* InGa2Al3N6 (space group No. 1): DFT (r2SCAN) volume per atom 12 Å^3/atom
* Fe12Pt2SiGe (space group No. 139): DFT-PBE volume per atom 12 Å^3/atom
* Sn3SiO8 (space group No. 10): DFT-PBEsol volume per atom 11 Å^3/atom
* In2PSb (space group R3m): DFT-PBEsol volume per atom 30 Å^3/atom
* Ga2AlAs3 (space group No. 6): DFT-PBEsol volume per atom 23 Å^3/atom
* Ta3NbC4 (space group No. 123): DFT-PBE volume per atom 11 Å^3/atom
* Bi3SbSe3Te3 (space group No. 6): PBE+D3(BJ) volume per atom 30 Å^3/atom
* HfSn3O8 (space group No. 5): vdW-DF (remark: doubtful: it relaxed to a cell whose proportions differ from the given one's by over 8%) volume per atom 22 Å^3/atom
* KNa2SbS4 (space group No. 121): DFT-PBE volume per atom 26 Å^3/atom
* GaBSb2 (space group R3m): DFT-PBEsol volume per atom 23 Å^3/atom
* BiSbTe3 (space group No. 11): DFT (LDA) volume per atom 32 Å^3/atom
* Mg3ZnS4 (space group No. 65): BLYP+D3 volume per atom 18 Å^3/atom
* Mg2Sc2InGaC4 (space group No. 121): rSCAN volume per atom 15 Å^3/atom
* SnPI (space group No. 8): PET-MAD-S 1.6 (machine-learned potential) volume per atom 32 Å^3/atom
* W2MoTeO12 (space group No. 1): DFT (r2SCAN) volume per atom 13 Å^3/atom
* Ge2Bi2SeTe4 (space group No. 8): r2SCAN+rVV10 volume per atom 32 Å^3/atom
* Sc3GaO6 (space group No. 148): MACE-MPA-0 (machine-learned potential) volume per atom 12 Å^3/atom
* Al3GaAs4 (space group No. 215): PW91 volume per atom 24 Å^3/atom
* Si2GeO6 (space group No. 21): DFT-PBEsol volume per atom 15 Å^3/atom
* w-BN (space group No. 186): PET-MAD-S 1.6+D3(BJ) (machine-learned potential) volume per atom 6 Å^3/atom; vs expt.: BN (F-43m): volume 5.91 Å³/atom (diffraction)
* Nb2AsP (space group No. 25): PET-OMAD-S (machine-learned potential) volume per atom 16 Å^3/atom
* NaAgF2 (space group No. 123): PET-MAD-S 1.6 (machine-learned potential) volume per atom 14 Å^3/atom
* CdHgSTe (space group No. 8): DFT-PBEsol volume per atom 30 Å^3/atom
* ZnSe (space group No. 119): PET-OMAD-S+D3(BJ) (machine-learned potential) volume per atom 22 Å^3/atom; vs expt.: ZnSe (F-43m): volume 22.55 Å³/atom (diffraction)